Calculated properties

VNb₂ZrSi₄ in Pmmm, no. 47, at 12 GPa; GGA-PBEsol; atomic volume 14.3 Å^3/atom
ZnRhF₆ in R3̄, no. 148; AM05; DOS near E_F (about ±0.2 eV) 0.827 states/eV per atom; spin polarization near E_F -91.62 %; maximum atom-resolved spin moment 0.627 Bohr magnetons
ordered Ta₀.₅Nb₀.₅C in P6̄m2, no. 187; PET-OMAD-S (machine-learned potential); atomic volume 10.9 Å^3/atom
Sc₂ZrIn in P4/mmm, no. 123; WC; DOS near E_F (about ±0.2 eV) 0.967 states/eV per atom; average band velocity magnitude at E_F 2.943 10⁵ m/s; Hill-averaged shear modulus G_H 42.23 GPa; VRH Young's modulus 107.1 GPa; elastic constant C11 130.8 GPa; elastic constant C12 32.78 GPa
PtGe4 in P3121; GGA-PBEsol; DOS near E_F (about ±0.4 eV) 0.270 states/eV per atom; Hill-averaged shear modulus G_H 54.42 GPa; VRH Young's modulus 139.2 GPa; elastic constant C11 174.0 GPa; elastic constant C12 76.10 GPa; elastic constant C13 65.66 GPa
WC-type ruthenium monoboride, +0.8% strain applied along the [112̄0] axis; r²SCAN; a-axis lattice constant 2.860 Å; c lattice constant 2.843 Å; theoretical density 9.177 g/cc; avg. NN distance r_NN 2.179 Å; shortest B–neighbor distance in the first coordination shell 2.179 Å; longest B–neighbour distance in the first coordination sphere 2.184 Å [expt.: unstrained RuB (P-6m2): a = 2.851, c = 2.855 Å (experimental value quoted from the source's ref. 10)]
InN in P42/mnm, -1% biaxial strain in the (001) plane; HSE06; atomic volume 16.0 Å^3/atom [expt.: unstrained InN (P63mc): volume 15.39 Å³/atom (diffraction)]
ordered BaSe₀.₈Te₀.₂ in I4/m, no. 87; PET-OMat-S (machine-learned potential); Hill-averaged shear modulus G_H 19.51 GPa; VRH Young's modulus 48.95 GPa; elastic constant C11 68.94 GPa; elastic constant C12 18.88 GPa; elastic constant C13 12.34 GPa; elastic constant C33 74.53 GPa
AuCu₂In₂ in I4mm, no. 107; PET-OMat-S (machine-learned potential); lowest zone-centre optic mode frequency (negative when imaginary) 30.92 cm^-1
SrPbHgO2Cl2 in Cm; HSE06; ΔE_f -1.60 eV per atom
Ba2Pd2SeS3 in P-1; optB88-vdW (remark: doubtful: it includes the strain energy of another functional's geometry); energy difference ΔE with respect to the Pm ordered configuration -2.800 meV/atom
KBaBi in F4̄3m, no. 216; SOGGA; ΔE_f -0.64 eV per atom
Cs₂MgSnTe₄ in I4̄2m, no. 121; r2SCAN-L; atomic volume 39.9 Å^3/atom
SnS2 in P42/nmc; r2SCAN+D3(BJ); Hill-averaged shear modulus G_H 14.61 GPa; VRH Young's modulus 37.43 GPa; elastic constant C11 106.0 GPa; elastic constant C12 3.53 GPa; elastic constant C13 16.21 GPa
CrMoCN in P3m1, no. 156, under biaxial strain of +1% in the (0001) plane; GGA-PBEsol; a-axis lattice constant 2.810 Å; c lattice constant 5.375 Å; theoretical density 7.862 g/cc; avg. NN distance r_NN 2.075 Å; shortest N–neighbor distance in the first coordination shell 2.057 Å; longest N–neighbour distance in the first coordination sphere 2.162 Å
CoCu in P6̄m2, no. 187, at 2 GPa; WC (remark: doubtful: it includes the strain energy of another functional's geometry); enthalpy difference with respect to the P3m1 structure 93.78 meV/atom
ZrTa2Fe3 in P4/mmm; EAM (force field); Hill-averaged shear modulus G_H 51.28 GPa; VRH Young's modulus 138.4 GPa; elastic constant C11 195.1 GPa; elastic constant C12 145.4 GPa; elastic constant C13 137.3 GPa; elastic constant C33 161.4 GPa
Lu₄CuIn₃ in P4/mmm, no. 123; PET-MAD-S 1.6 (machine-learned potential); atomic volume 23.1 Å^3/atom
Fe2Pt3Ni2 in Cm; EAM (force field); lowest zone-centre optic mode frequency (negative when imaginary) 63.88 cm^-1
Ta₃Ru₃GeSi₂ in P6̄2m, no. 189; optB88-vdW; DOS near E_F (about ±0.2 eV) 0.648 states/eV per atom
C₁₂H₂₀CoN₂O₁₂ in C2/m, no. 12, at 1.5 GPa; HSE06; maximum atom-resolved spin moment 2.760 Bohr magnetons
CH₄N₂Se in P4/nmm, no. 129; G0W0+BSE; binding energy of the first direct exciton 1.831 eV; BSE refractive index at 589 nm 1.774
IrRuZnGa in F-43m; SCAN+rVV10; atomic volume 13.2 Å^3/atom
Tl₃SeO₄F in I4/mcm, no. 140, +2.4% strain applied along the [001] axis; r²SCAN; calculated smallest valence-to-conduction band gap at the same k-point 3.227 eV